Simulation summary

BaAuP (I41md)
functional: DFT-PBEsol
bulk modulus: 69 GPa

trigonal As₂O₃ (#159), pressure: 10 GPa
functional: DFT-PBEsol
volume: 11.3 Å³ per atom
observed: As2O3 (P21/c) at ambient pressure: volume = 16.25 Å³/atom (100 K, diffraction)

tetragonal CdBeGe₂P₄ (#82)
functional: HISS
volume: 19.6 Å³ per atom

rhombohedral Zn₃Cd₂SSe₄ (#160)
functional: DFT-HSE06
theoretical band gap: 1.84 eV

cubic HfCdF₆ (#225)
functional: DFT-PBEsol
static permittivity: 6.0

hexagonal Al₃AuMg₃Si₂ (#189)
functional: TM
volume: 17.2 Å³ per atom

rhombohedral OsThH₆ (#166), biaxially strained by +1% in the (101̄0) plane
functional: DFT-PBEsol
volume: 8.4 Å³ per atom

monoclinic In₂Ba₃As₃P (#5)
functional: r2SCAN+D4
hole mass (harmonic mean over directions): 0.358 m_e
energy of mixing from Ba3In2P4 and Ba3In2As4 in the C2/c structure: -6.854 meV/atom

monoclinic Ga₂Cu₂Se₃S (#5)
functional: MS-B86bl
volume: 21.3 Å³ per atom

rhombohedral GaInSc₂N₄ (#160), +1.6% strain applied along the [0001] axis
functional: DFT-HSE06
theoretical band gap: 2.03 eV

tetragonal Rh₂WMg (#123), biaxially strained by +1.5% in the (100) plane
functional: DFT-PBEsol
remark: doubtful
energy relative to the unstrained cell: 6.289 meV/atom

rhombohedral RbIBr₂ (#166)
functional: PBEsol+D4
volume: 34.8 Å³ per atom

δ-Al3Ni2 (P-3m1), +0.75% shear strain between [0001] and [11-20]
functional: DFT-HSE06
lowest optical phonon at the zone centre (negative if imaginary): 205.0 cm⁻¹

InGa2Sb3 (Pmm2)
functional: DFT-r2SCAN
remark: without LO-TO splitting
top optical phonon: 217 cm⁻¹

orthorhombic NiGe (Pnma), +3% uniaxial strain along [010]
functional: DFT-HSE06
remark: doubtful
energy relative to the unstrained cell: 5.346 meV/atom

orthorhombic NiSbTe (#31)
functional: PET-OMat-S (machine-learned potential)
energy of formation: -0.22 eV per atom

Ti3Mo3SnGe (R3)
functional: PET-MAD-S 1.6 (machine-learned potential)
energy of formation: -0.35 eV per atom

monoclinic Au₂RbCsCl₂F₄ (#8)
functional: AM05
theoretical smallest direct gap: 1.248 eV

hexagonal Ag₂Ba₂AsSb (#187)
functional: DFT-HSE06
lowest optical phonon at the zone centre (negative if imaginary): 58.49 cm⁻¹

orthorhombic AgCuY₂ (#38)
functional: BLYP
density of states within about 0.2 eV of the Fermi level: 0.892 states/eV per atom
mean Fermi velocity: 3.086 10⁵ m/s

monoclinic HfBaSiO₅ (#15)
functional: optB86b-vdW+U
mean electron mass: 0.80 electron masses

monoclinic In₄AgSb (#12)
functional: DFT-HSE06
density of states within about 0.2 eV of the Fermi level: 0.383 states/eV per atom

MgCdO2 (C2/c)
functional: SevenNet-l3i5 (machine-learned potential)
volume: 12.1 Å³ per atom

2H-SnS₂, +2.4% strain applied along the [112̄0] axis
functional: DD-RSH-CAM
theoretical band gap: 2.26 eV
observed: unstrained SnS2 (P-3m1): band gap = 2.34 eV (indirect absorption edge at 5-300 K)

orthorhombic SiGe₅ (#44)
functional: SevenNet-0 (machine-learned potential)
energy of formation: -0.01 eV per atom

orthorhombic Mg₃SSe₂ (#71), pressure: 10 GPa
functional: MVS
theoretical band gap: 3.31 eV

orthorhombic Sr₂GeO₄ (#40), biaxially strained by -3% in the (010) plane
functional: r2SCAN0
theoretical smallest direct gap: 5.980 eV

tetragonal GaCu₂Pt (#123)
functional: MACE-MPA-0 (machine-learned potential)
elastic constant C44: 70.99 GPa
Poisson's ratio (Hill average): 0.353
longitudinal speed of sound in a polycrystal: 4.398 km/s
transverse speed of sound in a polycrystal: 2.096 km/s
elastic Debye temperature: 294.6 K

rhombohedral Al₂RaBr₆ (#146)
functional: HSE06+D3(BJ)
theoretical band gap: 4.28 eV

tetragonal EuLaPo₂ (#123), shear strain of +1.5% between the [001] and [100] directions
functional: DFT-PBEsol
net moment: 1.76 μB per atom

tetragonal Ga₂LaSb (#123)
functional: r2SCAN+SOC
energy of formation: -0.60 eV per atom

BaPtAlSn2 (Imm2), on the lattice of BaPtInSn2
functional: DFT-r2SCAN
remark: without LO-TO splitting
top optical phonon: 196 cm⁻¹